Crystal; Symmetry; System; Functional; Remark; Result; observed
TaTlBa2O6; Fm-3m; -0.8% [001] uniaxial strain; r²SCANh; -; "computed direct band gap 4.065 eV; ΔE vs. the undeformed cell 0.666 meV/atom; stress along the uniaxial loading direction (positive for tension) -1.475 GPa"; -
NaK2H2F; Cm; -2.4% (001) biaxial strain; DD-RSH-CAM; -; computed direct band gap 6.849 eV; -
Be2KBO3F2; R32; -0.75% (10-10) biaxial strain; MN12-SX; -; computed direct band gap 7.738 eV; unstrained Be2KBO3F2 (R32): optical gap = 9.7 eV (7 K, lowest)
PbAt2; P63mc; -1.2% [11-20] uniaxial strain; r²SCAN+SOC; -; computed direct band gap 0.634 eV; -
Cu2B2S3Se; C2; under biaxial strain of +2% in the (001) plane, other dimensions fixed; DFT-r2SCAN; -; computed direct band gap 1.861 eV; -
Li2K2SeTe; P4mm; -2.4% [110] uniaxial strain; DFT-HSE06; -; "computed direct band gap 3.220 eV; ΔE vs. the undeformed cell 2.099 meV/atom; stress along the uniaxial loading direction (positive for tension) -1.048 GPa"; -
ZnHg2PbTe4; R3m; -; vdW-DF3-opt1; -; computed direct band gap 0.280 eV; -
LiZnAs; P63/mmc; -; DFT-HSE06; -; computed direct band gap 1.718 eV; LiZnAs (F-43m): band gap = 1.51 eV (300 K, optical absorption edge)
SnZn4SiO8; F-43m; -; DFT-HSE06; -; computed direct band gap 3.302 eV; -
Zn4CdSeTe4; R3m; +2.4% (10-10) biaxial strain; BLYP; doubtful: the gap is so narrow that the bands may be crossed or inverted; computed direct band gap 0.094 eV; -
In3GaSe4; R3m; -; evGW0@r²SCAN; -; computed direct band gap 1.325 eV; -
Sr3BPO3; P63/mmc; using the Ba3BPO3 cell parameters; DD-r²SCANH; -; computed direct band gap 3.063 eV; -
AlGa2NP2; Imm2; 2 GPa; DFT-r2SCAN; -; computed direct band gap 0.770 eV; -
TiLi2N2; P-3m1; ε = +2.4% along [1-100], all other strain components zero; TASK; -; computed direct band gap 1.940 eV; -
AuPO4 (gold(III) phosphate); C2/c; -; DFT-r2SCAN; -; computed direct band gap 2.235 eV; -
ZnCdS2; R3m; -2.4% [0001] uniaxial strain; AM05; -; computed direct band gap 1.638 eV; -